Calculated properties

orthorhombic InS in Pnnm, -2.25% biaxial strain in the (001) plane by PET-MAD-S 1.6 (machine-learned potential) (remark: doubtful: it relaxed to a cell whose proportions differ from the given one's by over 8%) → volume 24 Å³ per atom; vs experiment: unstrained InS (Pnnm): volume 23.29 Å³/atom (diffraction)
marcasite-type RuSb2 in Pnnm, +2% biaxial strain in the (001) plane by r²SCAN → lowest optical phonon at the zone centre (negative if imaginary) 90.48 cm⁻¹
CaZn2P2 in P-3m1, +3% biaxial strain in the (10-10) plane by GW (G0W0@LDA) → computed band gap 1.3 eV
In4S3Te3 in C2/m, No. 12 by r2SCAN+D3(BJ) → formation energy -0.5 eV per atom
Rb4Si2GeCS2 in Cm, No. 8, +1.6% uniaxial strain along [100] by GLLB-SC → computed band gap 2.7 eV
beta-gallium(II) telluride by GGA-PBEsol → density of states within about 0.2 eV of the Fermi level 0.024 states/eV per atom
Fe2Ni in I4/mmm, No. 139 by GGA-PBEsol → density of states within about 0.2 eV of the Fermi level 0.809 states/eV per atom, mean Fermi velocity 3.594 10⁵ m/s, spin polarisation near the Fermi level -45.12 %, largest spin moment on one atom 2.590 μB
cesium manganese triiodide in P6_3/mmc, No. 194 by GGA-PBEsol → largest spin moment on one atom 4.316 μB; vs experiment: ordered moment 3.7 μB (powder, for Mn, neutron diffraction)
TiSnSi2O8 in P3, No. 143 by GGA-PBE → electron effective mass 3.01 electron masses
In3P2As in Imm2, No. 44 by r2SCAN+D3(BJ) (remark: doubtful: it includes the strain energy of another functional's geometry) → formation energy -0.4 eV per atom
ZrPb3C4 in Pm, No. 6, at 3 GPa by GGA-PBE → density of states within about 0.2 eV of the Fermi level 0.258 states/eV per atom
Na2CuGe2O6 in P2_1/c, No. 14 by GGA-PBE → magnetic moment 0.1 μB per atom
Al in Fm-3m by LAK → elastic constant C44 51.32 GPa; vs experiment: C44 28.34 GPa (single crystal, 300 K)
inverse perovskite barium lithium fluoride by PBE+D3 → Poisson's ratio (Hill average) 0.247, longitudinal speed of sound in a polycrystal 4.986 km/s, transverse speed of sound in a polycrystal 2.891 km/s, elastic Debye temperature 406.5 K; vs experiment: Poisson's ratio 0.244 (cubic, 293 K, Hill average of single-crystal elastic constants, ultrasonic pulse), longitudinal speed of sound 5.082 km/s (single crystal, 293 K, Hill average of single-crystal constants, ultrasonic pulse), transverse speed of sound 2.956 km/s (single crystal, 293 K, Hill average of single-crystal constants, ultrasonic pulse), Debye temperature 417.9 K (single crystal, 293 K, from elastic constants, from Hill average velocities, ultrasonic pulse)
PdMg3 in Pm-3m, No. 221 by GGA-PBE → elastic constant C44 52.23 GPa, Poisson's ratio (Hill average) 0.298
Ta3AlC2 in P63/mmc, -1.5% biaxial strain in the (10-10) plane by GGA-PBEsol → density of states within about 0.4 eV of the Fermi level 0.197 states/eV per atom, energy relative to the unstrained cell 9.541 meV/atom, mean in-plane stress, positive in tension -7.770 GPa
NiAgIr2 in P4mm, No. 99 by r²SCAN → volume 14 Å³ per atom
Hf2GeSiO8 in I-4, No. 82, -3% biaxial strain in the (110) plane by MACE-MPA-0 (machine-learned potential) → energy relative to the unstrained cell 22.03 meV/atom, mean in-plane stress, positive in tension -11.59 GPa
CSn9 in I-4, No. 82 by LAK (remark: doubtful: it includes the strain energy of another functional's geometry) → formation energy 0.3 eV per atom
CuBiS2 in P3m1, No. 156 by r²SCAN → density of states within about 0.2 eV of the Fermi level 0.533 states/eV per atom
lead zirconate titanate 50/50 in P4/mmm, No. 123, at 7.5 GPa by GGA-PBEsol → lattice constant a 3.995 Å, lattice constant c 7.919 Å, density 8.532 g/cm³, mean distance to the nearest neighbour 2.115 Å, shortest distance from Ti to its first shell of neighbours 1.890 Å, longest distance from Ti to its first shell of neighbours 1.998 Å
cubic disodium tungstate by GGA-PBEsol (remark: doubtful: it includes the strain energy of another functional's geometry) → formation energy -2.2 eV per atom; vs experiment: formation enthalpy -1544.7 kJ/mol (single crystal, 298.15 K, solution calorimetry)
rutile-type ZrO2 in P42/mnm by SevenNet-0 (machine-learned potential) → volume 13 Å³ per atom; vs experiment: ZrO2 (P21/c): volume 11.74 Å³/atom (diffraction)
Ta3VW2N6 in Pmm2, No. 25, +1.5% biaxial strain in the (001) plane by r²SCAN → density of states within about 0.4 eV of the Fermi level 0.346 states/eV per atom, energy relative to the unstrained cell 11.14 meV/atom, mean in-plane stress, positive in tension 11.59 GPa
In2Ga2SSe3 in P3m1, No. 156 by HSEsol → computed band gap 1.3 eV
alpha-quartz germanium oxide by mBJ → computed band gap 5.9 eV; vs experiment: band gap 6.6 eV (hexagonal, quartz type)
hexagonal close-packed lutecium, at 6 GPa by r²SCAN → density of states within about 0.2 eV of the Fermi level 1.464 states/eV per atom
HfNbCN in P-6m2, No. 187 by PET-MAD-S 1.6 (machine-learned potential) → lowest optical phonon at the zone centre (negative if imaginary) 171.0 cm⁻¹
FeNiO3 in R-3, No. 148, +2% biaxial strain in the (10-10) plane, other dimensions held by GGA-PBE → computed band gap 0.0 eV
Cs2O in R-3m by PBE0@PBE → computed band gap 2.5 eV; vs experiment: band gap 2.0 eV (n-type)
RbFeBO3 in P2_12_12_1, No. 19 by PBE+U → volume 15 Å³ per atom
SbVS4 in P3m1, No. 156 by r²SCAN (remark: doubtful: it includes the strain energy of another functional's geometry) → formation energy -0.5 eV per atom